Cd<sub>4</sub>GeSiO<sub>8</sub> (#82) by SevenNet-0 (machine-learned potential) => single-crystal elastic constant C44 32.79 GPa
InGa<sub>2</sub>PSb<sub>2</sub> (#119) by PET-MAD-S 1.6 (machine-learned potential) => single-crystal elastic constant C44 35.81 GPa, ν<sub>H</sub> 0.273, Vickers hardness (empirical model) 4.246 GPa, polycrystalline P-wave velocity 4.125 km s⁻¹, polycrystalline shear wave velocity 2.306 km s⁻¹, Debye temperature from elastic constants 252.7 K
bcc Ta by DFT (LDA) => single-crystal elastic constant C44 67.00 GPa, ν<sub>H</sub> 0.364, polycrystalline P-wave velocity 4.183 km s⁻¹, polycrystalline shear wave velocity 1.934 km s⁻¹, Debye temperature from elastic constants 250.8 K [measured: C44 = 81.8 GPa (single crystal, 298 K), Poisson's ratio = 0.35 (bcc, soft annealed), longitudinal speed of sound = 4.1 km/s (polycrystal, 293 K), transverse speed of sound = 2.03 km/s, Debye temperature = 240 K (compiled low-temperature limit)]
Pb<sub>5</sub>OS<sub>4</sub> (#139) by MACE-MPA-0 (machine-learned potential) => single-crystal elastic constant C44 11.91 GPa
Co<sub>4</sub>PtNi<sub>2</sub>Al (#166) by EAM (force field) => single-crystal elastic constant C44 47.16 GPa
MgNiTi2O6 (R3) by SevenNet-l3i5+D3(BJ) (machine-learned potential) => single-crystal elastic constant C44 69.79 GPa, ν<sub>H</sub> 0.314, polycrystalline P-wave velocity 7.785 km s⁻¹, polycrystalline shear wave velocity 4.052 km s⁻¹, Debye temperature from elastic constants 621.5 K
Hf<sub>3</sub>Nb<sub>2</sub>N<sub>5</sub> (#166) by PET-OMat-S (machine-learned potential) => single-crystal elastic constant C44 172.4 GPa, ν<sub>H</sub> 0.298, polycrystalline P-wave velocity 6.077 km s⁻¹, polycrystalline shear wave velocity 3.258 km s⁻¹, Debye temperature from elastic constants 481.1 K
NiCuAl4 (P4/mmm) by MACE-MPA-0 (machine-learned potential) => single-crystal elastic constant C44 46.61 GPa
CdS (#154), fixed HgS cell by rev-vdW-DF2 => single-crystal elastic constant C44 21.76 GPa, ν<sub>H</sub> 0.309 [measured: unstrained CdS (hexagonal, P63mc): Poisson's ratio = 0.38 (polycrystal, 293 K)]
Cu (Fm-3m) by DFT-r2SCAN => single-crystal elastic constant C44 92.22 GPa, ν<sub>H</sub> 0.343, polycrystalline P-wave velocity 5.113 km s⁻¹, polycrystalline shear wave velocity 2.498 km s⁻¹, Debye temperature from elastic constants 370.6 K [measured: C44 = 75 GPa (single crystal, 300 K), Poisson's ratio = 0.34 (isotropic), longitudinal speed of sound = 5010 m/s (298 K, rolled), transverse speed of sound = 2325 m/s, or 2.325 km/s (293 K), Debye temperature = 343 K (fcc)]
Sn<sub>3</sub>S<sub>2</sub>Se (#164), fixed Pb<sub>3</sub>S<sub>2</sub>Se cell by PET-MAD-S 1.6 (machine-learned potential) => single-crystal elastic constant C44 29.69 GPa, ν<sub>H</sub> 0.245, polycrystalline P-wave velocity 3.756 km s⁻¹, polycrystalline shear wave velocity 2.184 km s⁻¹, Debye temperature from elastic constants 238.5 K
Sn<sub>3</sub>Ge<sub>4</sub>Si<sub>5</sub> (#156) by PET-OMAD-S (machine-learned potential) => single-crystal elastic constant C44 25.50 GPa, ν<sub>H</sub> 0.286, Vickers hardness (empirical model) 4.778 GPa, polycrystalline P-wave velocity 4.840 km s⁻¹, polycrystalline shear wave velocity 2.650 km s⁻¹, Debye temperature from elastic constants 304.2 K
Fe<sub>6</sub>CoMnNi<sub>2</sub> (#99) by MACE-MPA-0 (machine-learned potential) => single-crystal elastic constant C44 113.5 GPa, ν<sub>H</sub> 0.329, polycrystalline P-wave velocity 5.320 km s⁻¹, polycrystalline shear wave velocity 2.684 km s⁻¹, Debye temperature from elastic constants 397.1 K
wurtzite InP (#186) by GFN1-xTB (tight binding) => single-crystal elastic constant C44 20.35 GPa, ν<sub>H</sub> 0.333, Vickers hardness (empirical model) 3.832 GPa, polycrystalline P-wave velocity 4.733 km s⁻¹, polycrystalline shear wave velocity 2.366 km s⁻¹, Debye temperature from elastic constants 264.4 K [measured: InP (F-43m): Poisson's ratio = 0.292 (isotropic average of measured elastic constants), Knoop hardness = 5.4 GPa, longitudinal speed of sound = 5.13 km/s, transverse speed of sound = 3.1 km/s; InP (zincblende, F-43m): Debye temperature = 321 K (0 K)]
WHfCAl (#160) by MACE-MPA-0 (machine-learned potential) => single-crystal elastic constant C44 61.92 GPa, ν<sub>H</sub> 0.318, polycrystalline P-wave velocity 5.076 km s⁻¹, polycrystalline shear wave velocity 2.622 km s⁻¹, Debye temperature from elastic constants 354.2 K
Sc<sub>2</sub>YAlO<sub>6</sub> (#146) by MACE-MPA-0 (machine-learned potential) => single-crystal elastic constant C44 81.91 GPa, ν<sub>H</sub> 0.278, polycrystalline P-wave velocity 7.840 km s⁻¹, polycrystalline shear wave velocity 4.345 km s⁻¹, Debye temperature from elastic constants 637.3 K
bcc Sb by DFT (LDA) => single-crystal elastic constant C44 29.66 GPa, ν<sub>H</sub> 0.345, polycrystalline P-wave velocity 3.615 km s⁻¹, polycrystalline shear wave velocity 1.758 km s⁻¹, Debye temperature from elastic constants 198.6 K [measured: Sb (R-3m): longitudinal speed of sound = 3.4 km/s, Debye temperature = 200 K (0 to 300 K, approximate value); Sb (α-As type, R-3m): Poisson's ratio = 0.25, transverse speed of sound = 1800 m/s]
CdCu3SnSiO8 (R3m) by MACE-MPA-0 (machine-learned potential) => single-crystal elastic constant C44 31.62 GPa, ν<sub>H</sub> 0.385, polycrystalline P-wave velocity 5.220 km s⁻¹, polycrystalline shear wave velocity 2.255 km s⁻¹, Debye temperature from elastic constants 333.6 K
Zn2AsBr (R-3m) by DFT-PBE => single-crystal elastic constant C44 9.48 GPa
Cd4Zn4S7Se (P3m1) by Stillinger-Weber (force field) => single-crystal elastic constant C44 33.83 GPa
SnSiSe<sub>4</sub> (#82) by MACE-MPA-0 (machine-learned potential) => single-crystal elastic constant C44 13.72 GPa, ν<sub>H</sub> 0.237, polycrystalline P-wave velocity 2.561 km s⁻¹, polycrystalline shear wave velocity 1.503 km s⁻¹, Debye temperature from elastic constants 159.0 K
BaSrBiCl (P4/mmm) by DFT-PBEsol => single-crystal elastic constant C44 9.29 GPa, ν<sub>H</sub> 0.266, polycrystalline P-wave velocity 3.069 km s⁻¹, polycrystalline shear wave velocity 1.734 km s⁻¹, Debye temperature from elastic constants 172.9 K
B1 LaBi, fixed LaSb cell by DFT-PBEsol => single-crystal elastic constant C44 15.21 GPa
L12 NbIr<sub>3</sub> by DFT-PBE => single-crystal elastic constant C44 251.2 GPa, ν<sub>H</sub> 0.233, polycrystalline P-wave velocity 5.696 km s⁻¹, polycrystalline shear wave velocity 3.362 km s⁻¹, Debye temperature from elastic constants 449.4 K
NaHgSb (#194) by DFT-PBE => single-crystal elastic constant C44 4.02 GPa, ν<sub>H</sub> 0.337, polycrystalline P-wave velocity 2.330 km s⁻¹, polycrystalline shear wave velocity 1.156 km s⁻¹, Debye temperature from elastic constants 123.7 K
Ga<sub>5</sub>PAs<sub>4</sub> (#160) by SevenNet-l3i5 (machine-learned potential) => single-crystal elastic constant C44 27.78 GPa
SrNi<sub>2</sub>GaSi (#107) by PET-OMat-S (machine-learned potential) => single-crystal elastic constant C44 28.37 GPa
Cu<sub>2</sub>Mn<sub>2</sub>AsP (#99) by SevenNet-l3i5 (machine-learned potential) (remark: not the ground state) => single-crystal elastic constant C44 37.20 GPa
NbZr3O8 (I4/mmm) by MACE-MPA-0 (machine-learned potential) => single-crystal elastic constant C44 45.78 GPa, ν<sub>H</sub> 0.333, polycrystalline P-wave velocity 7.637 km s⁻¹, polycrystalline shear wave velocity 3.823 km s⁻¹, Debye temperature from elastic constants 570.8 K
Hg<sub>2</sub>SSe (#166) by PET-MAD-S 1.6 (machine-learned potential) => single-crystal elastic constant C44 13.43 GPa, ν<sub>H</sub> 0.392, polycrystalline P-wave velocity 3.011 km s⁻¹, polycrystalline shear wave velocity 1.272 km s⁻¹, Debye temperature from elastic constants 151.5 K
MgAl<sub>2</sub>HfO<sub>6</sub> (#123) by MACE-MPA-0 (machine-learned potential) => single-crystal elastic constant C44 116.8 GPa, ν<sub>H</sub> 0.251, polycrystalline P-wave velocity 7.696 km s⁻¹, polycrystalline shear wave velocity 4.436 km s⁻¹, Debye temperature from elastic constants 687.2 K
Co<sub>3</sub>Ag (#187) by PET-OMat-S (machine-learned potential) => single-crystal elastic constant C44 41.65 GPa, ν<sub>H</sub> 0.336, polycrystalline P-wave velocity 4.922 km s⁻¹, polycrystalline shear wave velocity 2.449 km s⁻¹, Debye temperature from elastic constants 350.7 K